Compound, Symmetry, Case, experiment, Method, Remark, Result
CoMgO2, "Pmmm, #47", +1% biaxial strain in the (100) plane, -, DFT (LDA), -, "largest spin moment on one atom 2.226 μB; energy relative to the unstrained cell 1.830 meV/atom; mean in-plane stress, positive in tension 3.897 GPa"
S2V, -, "2D sheet, on the lattice of WS2", -, LDA (VWN), -, largest spin moment on one atom 0.547 μB
MoO5V, "P4/n, #85", +1.2% shear strain between [001] and [110], "unstrained MoO5V (P4/n): ordered moment = 0.41 μB (for V, 2 K, neutron powder diffraction)", DFT (r2SCAN), -, largest spin moment on one atom 0.967 μB; energy relative to the unstrained cell 0.184 meV/atom; shear stress 0.334 GPa
BaMnSb2, I4/mmm, +1% uniaxial strain along [110], "BaMnSb2 (I4/mmm): ordered moment = 3.95 μB (for Mn, at 4 K, by neutron diffraction, on a single crystal)", DFT (PBEsol), -, "largest spin moment on one atom 3.631 μB; energy relative to the unstrained cell 0.650 meV/atom; uniaxial stress, positive in tension 0.710 GPa"
Li2FeP2S6, P312, +1.5% biaxial strain in the (0001) plane, -, PBEsol+U, -, largest spin moment on one atom 3.683 μB
Gd2Cu5Zn2, R-3m, -, -, PBE+U, -, largest spin moment on one atom 7.010 μB
Cs2MnNiI6, P-3m1, -, -, DFT (PBEsol), -, largest spin moment on one atom 4.525 μB
CuMn2Si4, "Cmcm, #63", -, -, DFT (PBE), -, largest spin moment on one atom 0.950 μB
NiCO3, R-3c, spins alternating (0001) planes, "NiCO3 (R-3c): ordered moment = 1.9 μB (for Ni, at 4.5 K, by neutron diffraction, on a powder)", DFT (r2SCAN), -, largest spin moment on one atom 1.681 μB; energy relative to the ferromagnetic start -10.07 meV per Ni atom
ScNiB4, Pbam, -, -, DFT (PBE), -, largest spin moment on one atom 0.000 μB
spinel GeNi2O4, -, spins ferromagnetic, "GeNi2O4 (cubic, Fd-3m): ordered moment = 2.2 μB (for Ni, 4.2 K)", DFT (LDA), -, largest spin moment on one atom 1.536 μB
AsCoCuO4, "Cmcm, #63", -, -, DFT (r2SCAN), -, largest spin moment on one atom 2.680 μB
GaMnPt2, "Fm-3m, #225", on the lattice of Co2MnGa, -, DFT (r2SCAN), -, largest spin moment on one atom 3.519 μB
GdYbAl2O6, P-3m1, at 5 GPa, -, r2SCAN+rVV10, 4f moments left out, largest spin moment on one atom 6.739 μB
CoLa2O6V, "P2_1/c, #14", -, -, PBE+U, -, largest spin moment on one atom 2.690 μB
B2Cr3Ni3, "P2_1, #4", -, -, DFT (PBE), -, largest spin moment on one atom 1.580 μB
Nb3O8V, "Cmmm, #65", -3% uniaxial strain along [010], -, hybrid DFT (HSE06), not the ground state; doubtful: the result may have an error that comes from the set-up or the analysis, largest spin moment on one atom 1.784 μB
NiSnNb2O8, C2/m, +1% biaxial strain in the (001) plane, -, DFT (PBE), -, "largest spin moment on one atom 1.579 μB; energy relative to the unstrained cell 1.323 meV/atom; mean in-plane stress, positive in tension 1.773 GPa"
AlLa2O6Ru, "P4/mmm, #123", at 4 GPa, -, DFT (PBE), doubtful, largest spin moment on one atom 0.318 μB
GaGe3Ni4, "Pmc2_1, #26", -, -, DFT (PBE), -, largest spin moment on one atom 0.000 μB
zincochromite (Cr2O4Zn), -, +1.2% biaxial strain in the (001) plane, -, r2SCANh, not the ground state, largest spin moment on one atom 2.461 μB
O14P4V2Zn, "P-1, #2", -, -, PBE+U, -, largest spin moment on one atom 1.518 μB
NiO4W, "P2/c, #13", spins ferromagnetic, "NiO4W (P2/c): ordered moment = 2.25 μB (for Ni, by neutron diffraction, on a single crystal)", PBEsol+U, -, largest spin moment on one atom 1.750 μB
EuCO3, R3m, at 12 GPa, -, LAK, -, largest spin moment on one atom 6.490 μB